Simulation summary

1. VMoSi in Pnma: PBEsol calculated energy gap 0.00 eV
2. Ag2Bi2ZrO4Se2 in I4/mmm: r²SCAN+rVV10 (remark: doubtful: it includes the strain energy of another functional's geometry) formation energy -1.53 eV/atom
3. SrPd2In in R-3m: SevenNet-l3i5 (machine-learned potential) lowest zone-center optical phonon frequency (negative if imaginary) 49.32 1/cm
4. GeSi13 in Cm: PBEsol directionally averaged hole effective mass (harmonic mean) 0.210 m_e
5. Au3NO3Se in R3c: vdW-DF-cx directionally averaged hole effective mass (harmonic mean) 1.049 m_e
6. CdGaSbSe in R3m: PET-OMat-S (machine-learned potential) lowest zone-center optical phonon frequency (negative if imaginary) 36.73 1/cm
7. Ag2NiAu in P4/mmm, at 3 GPa: r²SCAN cell length a 2.812 Å, cell parameter along the c axis 7.703 Å, ρ_calc 12.85 g/cc, mean distance to the closest neighbouring atom 2.681 Å, d_min(Ag–first shell) 2.638 Å, maximum first-shell Ag–neighbour separation r_max 2.905 Å
8. Z phase (TaCrN): PET-OMat-S (machine-learned potential) formation energy -0.78 eV/atom
9. In3Al3As2Sb4 in P3m1: r²SCAN incompressibility 54 GPa
10. Ag2O3 in Fdd2, -2% biaxial strain in the (100) plane: r²SCAN (remark: doubtful) directionally averaged hole effective mass (harmonic mean) 2.835 m_e
11. Pd2Cu13 in P-1, +1.5% biaxial strain in the (001) plane: PBEsol volume 11.9 Å³/atom
12. HfCuGa2 in Cmcm, at 2 GPa: optB88-vdW density of states within about 0.2 eV of the Fermi energy 0.456 states/eV per atom
13. CrAg3Te4 in Imm2: r²SCAN formation energy -0.07 eV/atom
14. Ni7Si in Fm-3m, -1.2% uniaxial strain along [111]: SevenNet-l3i5 (machine-learned potential) volume 10.7 Å³/atom
15. In6P3AsSb2 in P3m1, +1% uniaxial strain along [0001]: PBEsol volume 29.0 Å³/atom
16. Bi2S3 in Pccn, +2.4% biaxial strain in the (001) plane: PBEsol energy difference ΔE with respect to the unstrained lattice 5.872 meV per atom, direction-averaged in-plane stress σip (positive for tension) 1.383 GPa
17. Nb2VS2Se4 in P3m1: rev-vdW-DF2+SOC net magnetization 0.09 μ_B/atom
18. C6H12N2O8 in P-1, at 2 GPa: HSE06+D3 (remark: doubtful) conduction-band effective mass 3.71 m_e
19. Y2GaAl4Si in Amm2: SevenNet-l3i5 (machine-learned potential) (remark: doubtful: it relaxed to a cell whose proportions differ from the given one's by over 8%; without LO-TO splitting) top zone-centre optical mode 310 1/cm
20. C9H8ClNO3 in P-1, at 6 GPa: HSE06+D3 volume 8.4 Å³/atom [experiment: C9H8ClNO3 (P-1) at ambient pressure: volume = 10.76 Å³/atom (120 K, diffraction)]
21. VSnPtSe6 in Cm, spins ferromagnetic: HSE12 calculated energy gap 0.00 eV
22. W5Se6Te4 in P-3m1: rev-vdW-DF2 density of states within about 0.4 eV of the Fermi energy 0.423 states/eV per atom
23. C18H10S2 in P21/c: PET-OMAD-S+D3(BJ) (machine-learned potential) lowest zone-center optical phonon frequency (negative if imaginary) 53.60 1/cm
24. TiPt2Al5 in I4/mmm, -2.4% uniaxial strain along [100]: PET-OMAD-S (machine-learned potential) energy difference ΔE with respect to the unstrained lattice 4.188 meV per atom, σ (uniaxial, tension positive) -3.457 GPa